CsFe2As2 (101) surface (space group No. 139), 7.2 Å slab by DFT-PBEsol → calculated band gap 0.0 eV; vs lab value: bulk CsFe2As2 (I4/mmm): band gap = 0 eV (a metal, no gap)
Rb2SiF6 (space group Fm-3m), (110) surface, 6.1 Å film by DFT (r2SCAN) → mean distance to the nearest neighbour 1.956 Å, distance between the film's outermost nuclei 5.083 Å, shortest distance between two atoms 1.681 Å
Te5Se (space group No. 3) by DFT-PBE → formation energy 0.0 eV per atom
AlIn (space group No. 123) by DFT-PBE → volume 22 Å³ per atom
chalcopyrite CuGaS2 (space group I-42d), Hg substituting for Cu, 1 in 8 by r2SCAN+rVV10 → substitution energy 2.4 eV
MgZnO2 (space group No. 123), Va_O^{0} (next to 4 Mg and 2 Zn), 32-atom supercell, referenced to the pure elements by DFT-PBEsol → formation energy 5.7 eV
tungsten, film, in (001) orientation,, about 8 Å thick, with molybdenum in place of the outermost tungsten by PBE+rVV10L → work function 4.4 eV
MgPt2Al (space group No. 4) by DFT (r2SCAN) → volume 15 Å³ per atom
zinc-blende silicon carbide by DFT-PBEsol → volume 10 Å³ per atom; vs lab value: volume = 10.35 Å³/atom (diffraction)
Pd (space group Fm-3m) by LAK → Drude plasma energy (mean over directions) 6.569 eV, resistivity times mean free path, ρλ (mean over directions) 5.206 10⁻¹⁶ Ω m²; vs lab value: plasma energy = 5.5 eV
In3AlN4 (space group No. 156), N_i^{0}, 32 atoms per supercell by DFT-PBE → largest shift of a host atom 0.671 Å
MgAg (10-10) surface (space group No. 166), 5.2 Å slab by PET-OMAD-S (machine-learned potential) → surface energy 0.9 J/m²
CdCl2-type cobalt(II) chloride (space group No. 166), two-dimensional crystal, 1-layer-thick film by rev-vdW-DF2 → electron affinity 6.3 eV
Sc4InN5 (space group No. 139) by PET-OMat-S (machine-learned potential) → volume 12 Å³ per atom
wurtzite zinc(II) selenide (10-10) surface, 10.5 Å slab by DFT-PBEsol (remark: doubtful: it includes the strain energy of another functional's geometry) → surface energy 0.4 J/m²; vs lab value: ZnSe (F-43m): surface energy = 0.6 J/m² ((110) face, fracture energy, fracture experiments)
Y2TaNbO8 (space group No. 5), P_O (site 1 of 4), on 1 of 16 sublattice sites by DFT (r2SCAN) → lattice constant a 7.202 Å, lattice constant b 11.21 Å, lattice constant c 5.152 Å, mean distance from the doped site to its nearest neighbour 2.417 Å, change in volume per atom 7.074 %
Ba2WTeO8 (space group No. 82) by TPSS (remark: doubtful: it includes the strain energy of another functional's geometry) → formation energy -2.2 eV per atom
Zr4CN3 (space group No. 221) by SevenNet-0 (machine-learned potential) → volume 13 Å³ per atom
CdZnSeTe (11-20) surface (space group No. 160), 15.3 Å slab by DFT (r2SCAN) → ionization energy 5.7 eV
CoAg (space group No. 166) by revPBE → density of states within about 0.2 eV of the Fermi level 0.966 states/eV per atom, mean Fermi velocity 3.539 10⁵ m/s, spin polarisation near the Fermi level -71.34 %, largest spin moment on one atom 1.802 μB
Pb3GeSe4, two-dimensional crystal by DFT-PBE → hole mass (harmonic mean over directions) 0.246 m_e, energy of mixing from GeSe and PbSe as such sheets 15.80 meV/atom
Bi2Sb2STe5 (space group No. 2), Va_Te^{0} (next to 4 Bi and 2 Sb), 30-atom supercell, referenced to the pure elements by PBE+D3(BJ) → formation energy 1.6 eV
gamma-tin(II) fluoride (101) surface, 8.6 Å slab by hybrid DFT (HSE06) → calculated band gap 4.4 eV
SnSi2Ge3 (space group No. 119) by DFT-PBE → calculated band gap 0.2 eV
SnSi4C5 (space group No. 160) by GFN1-xTB (tight binding) → bulk modulus 199 GPa
TaNbWC3 (space group No. 107) by DFT-PBEsol → density of states within about 0.4 eV of the Fermi level 0.364 states/eV per atom
AlIn2GaO6 (space group R3) by MACE-MPA-0 (machine-learned potential) → elastic Debye temperature 533.4 K
willemite-II Si3N4 (space group I-43d), neutral N vacancy, 28-atom cell by r2SCAN+D4 → net spin moment of the cell 1 μB, largest spin moment on one atom 0.103 μB
Y3ScIn4Al4N12 (space group No. 156) by DFT (r2SCAN) → electron effective mass 0.54 electron masses
Sn3SiGe4 (space group No. 156), Va_Ge^{0} (site 2 of 4), 32-atom supercell, referenced to the pure elements by DFT-PBEsol (remark: doubtful) → formation energy 1.7 eV
V3GeN (110) surface (space group No. 63), 8.6 Å slab by DFT-PBEsol → calculated band gap 0.0 eV
iron (111) surface (space group No. 225), 5.9 Å slab by DFT (LDA) (remark: doubtful) → density of states within about 0.2 eV of the Fermi level 1.565 states/eV per atom